First-principles data

Compound & Space group & System & Theory & Cell volume per atom [Å3/atom] & measured \\
\hline
Au2MnSn & Fm-3m & +0.75% uniaxial strain along [111] & MS2 & 18.1 & - \\
Mg4O7Zn3 & R-3m & -3% biaxial strain in the (0001) plane & GGA-PBEsol & 9.1 & - \\
Ni3Pt4 & R3 & spins ferromagnetic & rVV10 & 14.2 & - \\
Pb3Zn4Se7 & Cm & - & r²SCAN & 28.5 & - \\
HfO16Ti7 & P1 & -1% uniaxial strain along [001] & GFN1-xTB (tight binding) & 9.8 & - \\
Ag2F5In & Cmcm & +1% biaxial strain in the (010) plane & SevenNet-0+D3(BJ) (machine-learned potential) & 18.2 & - \\
HfGeSe & P4/nmm & - & GGA-PBEsol & 18.4 & volume 18.61 Å³/atom (diffraction) \\
CoMn14V & P4/mmm & - & GGA-PBEsol & 10.5 & - \\
FeCoSe & P-3m1 & - & rev-vdW-DF2 & 15.2 & - \\
Al4As3N & Amm2 & at 4 GPa & PET-MAD-S 1.6 (machine-learned potential) & 18.4 & - \\
strontium (Sr) & Im-3m & - & PBEsol+D3 & 50.9 & Sr (Fm-3m): volume 56.32 Å³/atom (diffraction) \\
Ga3Mg3Ni2Pd & P-6 & - & PET-OMat-S (machine-learned potential) & 15.6 & - \\
Ag5Ti2 & I4/mmm & -0.75% uniaxial strain along [100] & GGA-PBEsol & 16.5 & - \\
In2Ga2S3Se & R3m & - & rev-vdW-DF2 & 25.1 & - \\
phosphonium bromide (PH4Br) & P4/nmm & - & PET-MAD-S 1.6+D3(BJ) (machine-learned potential) & 13.0 & - \\
C16H8N2 & P-1 & at 4 GPa & rVV10 & 8.6 & C16H8N2 (P-1) at ambient pressure: volume 10.40 Å³/atom (293 K, diffraction) \\
C24H18NPS & P-1 & at 2 GPa & r2SCAN+D3(BJ) & 9.1 & C24H18NPS (P-1) at ambient pressure: volume 10.67 Å³/atom (293 K, diffraction) \\
CrIr2Mn & P2/m & - & PET-OMat-S (machine-learned potential) & 12.9 & - \\
Al4CoIr2Ni & P4/mmm & - & OFR2 & 12.4 & - \\
r-Al2Ti & - & +3% biaxial strain in the (001) plane & MEAM (force field) & 16.9 & unstrained Al2Ti (Cmmm): volume 16.09 Å³/atom (diffraction) \\
C2CuU & P4/nmm & - & GGA-PBEsol & 11.1 & - \\
Pb3SnS4 & C2/c & -1% uniaxial strain along [001] & PET-OMat-S (machine-learned potential) & 26.4 & - \\
discandium trisulfide (Sc2S3) & Fddd & -1.2% biaxial strain in the (001) plane & r²SCAN & 21.0 & - \\
AsIn4PSb2 & P-4m2 & - & PET-OMat-S (machine-learned potential) & 32.2 & - \\